At the r2SCAN level, Ag<sub>5</sub>SbSe<sub>4</sub> [C2/m, No. 12] shows a density of 7.273 g/cm³, a mean distance to the nearest neighbour of 2.671 Å, a lattice constant a of 16.85 Å, a lattice constant b of 4.054 Å, a lattice constant c of 6.731 Å and a β of the conventional cell of 104.0 °.
In experiments on Ir2La (Fd-3m), a = 7.694 Å (single crystal, single-crystal X-ray diffraction). At the PBEsol level, Ir<sub>2</sub>La [Fd-3m, No. 227] shows a density of 15.60 g/cm³, a mean distance to the nearest neighbour of 2.856 Å, a lattice constant a of 7.638 Å and a mean distance from the La site to its 16 nearest neighbours of 3.202 Å.
At the PBEsol level, ZnLi2SiTe4 [I-42m] shows a density of 4.537 g/cm³, a mean distance to the nearest neighbour of 2.585 Å, a lattice constant a of 5.938 Å, a lattice constant c of 12.82 Å and a mean distance from the Zn site to its 4 nearest neighbours of 2.657 Å.
According to r2SCAN, NiCaSi<sub>2</sub> [R-3m, No. 166] has a density of 3.701 g/cm³, a mean distance to the nearest neighbour of 2.497 Å, a lattice constant a of 3.858 Å, a lattice constant c of 16.18 Å and a shortest distance from Ni to another atom of 2.322 Å.